Simulation summary

With r2SCAN-L, we obtain for ZrSi (Fm-3m) a V/N of 19.7 A^3/atom. Experiment gives ZrSi (Cmcm) a volume of 17.49 Å³/atom (diffraction). Calculations on BSe (Fmm2) with rVV10 yield a V/N of 16.8 A^3/atom.